Calculated properties

Compound & Symmetry & System & Functional & Remark & Result & experimental value \\
\hline
rhombohedral Th$_{3}$N$_{4}$ (thorium(IV) nitride) & R$\bar{3}$m & neutral vacancy on the thorium sublattice (VTh) (6-fold site), 28 atoms/cell & optB88-vdW & doubtful & calculated widest gap in the density of states around E$_{F}$ 1.484 eV & undoped Th3N4 (R-3m): band gap = 1.7 eV \\
hexagonal LaZnSi & P6$_{3}$/mmc & neutral vacancy on the zinc sublattice (VZn), 24 atoms/cell & DFT (LDA) & - & electronic density of states near the Fermi level (within about 0.4 eV) 0.638 states/eV per atom & - \\
Sc2S3 & Fddd & In substituting for Sc (site 2 of 2), 1 in 16 & DFT-r2SCAN & - & lattice parameter a 7.427 Å; b lattice parameter 10.46 Å; lattice constant c 22.14 Å; avg. dopant–NN distance (6 neighbors) 2.625 Å; ΔV/V (per-atom volumes) 0.649 % & - \\
rhombohedral Ti$_{7}$Co$_{6}$ & R$\bar{3}$m & - & DFT-HSE06 & doubtful: it includes the strain energy of another functional's geometry & heat of formation 0.00 eV per atom & - \\
rhombohedral NaLi$_{4}$NBr$_{2}$ & R$\bar{3}$m & (11$\bar{2}$0) surface, 9.5 Å thick & MACE-MPA-0 (machine-learned potential) & - & surface formation energy 0.31 J/m2 & - \\
monoclinic Fe$_{3}$Co$_{2}$Ga & C2/m & - & DFT-HSE06 & - & V/N 12.4 Å^3/atom & - \\
tetragonal AgAl$_{3}$ & P4/nmm & (001) surface, 15.8 Å thick & DFT-r2SCAN & - & electronic density of states near the Fermi level (within about 0.2 eV) 0.346 states/eV per atom & - \\
trigonal Mg$_{3}$Nb$_{6}$O$_{11}$ & P$\bar{3}$m1 & tantalum atom occupying a niobium lattice site (TaNb), 1/12 substitution & DFT-HSE06 & doubtful: it includes the strain energy of another functional's geometry & substitution energy 0.05 eV & - \\